Computed values

A sheet of GaTeCl was studied in r2SCAN+rVV10, where its IP equals 6.80 eV. Within PET-OMat-S (machine-learned potential), NbZrHfN₃ [P3m1] ((0001) in-plane biaxial strain of +0.8%) is found to have a strain energy of 1.609 meV per atom and a mean in-plane stress (negative in compression) of 2.824 GPa. NbCu₂KSe₄ [Ama2] (pressure: 4 GPa) was studied in PBE, where its lattice parameter along the a axis equals 7.404 angstrom, its unit-cell parameter b equals 18.15 angstrom, its unit cell dimension c equals 5.577 angstrom, its volumetric mass density equals 5.096 g/cc, its ⟨dNN⟩ equals 2.512 angstrom and its shortest center-to-vertex distance in the Cu coordination polyhedron equals 2.406 angstrom. Experiment gives NbCu2KSe4 (Ama2) a = 7.645, b = 18.791, c = 5.663 Å (diffraction, on the paper's own axes). Within r²SCAN, PbCdCs₂Br₆ [P4/mmm] is found to have a cell volume per atom of 38.2 Å³ per atom. Within HSE06@PBE, SnZr₂Ba₃O₉ [P4/mmm] (pressure: 4 GPa) is found to have a calculated minimum direct band gap of 4.822 eV. Within MACE-MPA-0+D3(BJ) (machine-learned potential), AlB₃N₄ [Imm2] is found to have a cell volume per atom of 9.4 Å³ per atom. Within r²SCAN, Sc2TaNbO8 [I-4] (-2% biaxial strain in the (001) plane) is found to have a hole effective mass mh* harmonically averaged over directions of 1.681 m_e and a mean in-plane stress (negative in compression) of -9.970 GPa. Within PBE+D3(BJ), cubic perovskite HgCsF₃ ((001) in-plane biaxial strain of -1%) is found to have a strain energy of 1.597 meV per atom and a mean in-plane stress (negative in compression) of -1.321 GPa. ordered Al₀.₇₅In₀.₂₅P [P-43m] (-0.5% uniaxial deformation along [001]) was studied in GFN1-xTB (tight binding), where its strain energy equals 0.096 meV per atom and its σ (uniaxial, tension positive) equals -0.278 GPa. Within PBE+U, ordered GdGa₁.₅Al₃.₅ [P6₃22] is found to have a lattice parameter along the a axis of 5.474 angstrom and a unit cell dimension c of 17.59 angstrom. Within r²SCAN, SnPdLa [F-43m] (remark: without LO-TO splitting) is found to have a top zone-centre optical mode of 133 cm⁻¹. Within PBEsol, SnIn [Cmme] is found to have a DOS within ~0.2 eV of EF of 0.470 states/eV per atom and a Fermi-surface average of vF of 10.10 10⁵ m/s. Within LDA+U, WO3 [Cmcm] is found to have a calculated minimum direct band gap of 1.545 eV. Measurements on WO3 (P21/c) find a smallest direct gap of 3.5 eV (direct optical gap, photoelectrochemical). A sheet of CrAsSe₄ (in-plane εxx = εyy = -1.5%) was studied in PBEsol, where its calculated Eg equals 0.00 eV. Within r²SCAN, RuAl [Pm-3m] (cell parameters taken from AlNi) is found to have a ⟨dNN⟩ of 2.478 angstrom and a Ru-site bond length averaged over the 8 nearest neighbours of 2.478 angstrom. Within PW91, Ti₃SrBa₂O₉ [Cmmm] (pressure: 20 GPa) is found to have an effective mass of electrons of 0.53 m_e. Within PBEsol, Ru₅Lu [P6/mmm] is found to have a total magnetic moment per atom of 0.00 μB/atom. CuSbF2Br2 [Pmn21] (on the lattice of CuSbF2Cl2) was studied in PBEsol0, where its calculated minimum direct band gap equals 2.951 eV. Ti₂NbTaSi₄ [Pmmm] (pressure: 2.5 GPa) was studied in r²SCAN, where its DOS within ~0.2 eV of EF equals 0.481 states/eV per atom. Within PW91, lithium selenoindate (LiInSe₂) [I4/mcm] is found to have a calculated Eg of 1.05 eV. Experimentally, LiInSe2 (Pna21) has a band gap of 2.8 eV (295 K, optical absorption). MnFeBiSrO₆ [R3] was studied in HSEsol, where its calculated Eg equals 2.31 eV. Within PBE, Li2TaNbO6 [R3] (-1.2% biaxial strain in the (0001) plane) is found to have a strain energy of 2.200 meV per atom and a mean in-plane stress (negative in compression) of -2.653 GPa. Within PBE, Ga3Al2AsSb4 [Imm2] (remark: doubtful: the gap is so narrow that the bands may be crossed or inverted) is found to have a calculated Eg of 0.13 eV. Mg3Zn3SSe5 [Cm] (+0.75% biaxial strain in the (001) plane) was studied in r²SCAN, where its lattice parameter along the a axis equals 7.088 angstrom, its unit-cell parameter b equals 12.28 angstrom, its unit cell dimension c equals 7.042 angstrom, its volumetric mass density equals 4.002 g/cc, its ⟨dNN⟩ equals 2.460 angstrom and its shortest center-to-vertex distance in the Zn coordination polyhedron equals 2.400 angstrom. LaBaLiTeO₆ [F-43m] was studied in HSE03, where its calculated minimum direct band gap equals 4.659 eV. A sheet of TiSSe was studied in r²SCAN, where its calculated Eg equals 0.90 eV. Within PET-OMAD-S (machine-learned potential), In4GaAl3N8 [P3m1] is found to have an E_f of -0.54 eV per atom. A sheet of BiSb₃Se₄Te₂ was studied in PBEsol, where its EA equals 4.88 eV. A sheet of SnPbGeTe₄ (in-plane εxx = εyy = -0.8%) was studied in PW91 (remark: doubtful), where its work function equals 5.14 eV. Within PBEsol, NiPdB₂ [Pmn2₁] (cell parameters taken from FeNiB₂) is found to have a DOS within ~0.2 eV of EF of 0.333 states/eV per atom. WTa [Cmmm] (+3% uniaxial deformation along [100]) was studied in EAM (force field), where its strain energy equals 10.07 meV per atom and its σ (uniaxial, tension positive) equals 6.273 GPa. Within r²SCAN, Ni₂Co₃Si₁₀ [Immm] ((001) in-plane biaxial strain of -2%) is found to have a lattice parameter along the a axis of 3.689 angstrom, a unit-cell parameter b of 5.221 angstrom, a unit cell dimension c of 19.14 angstrom, a volumetric mass density of 5.180 g/cc, a ⟨dNN⟩ of 2.267 angstrom and a shortest center-to-vertex distance in the Ni coordination polyhedron of 2.274 angstrom.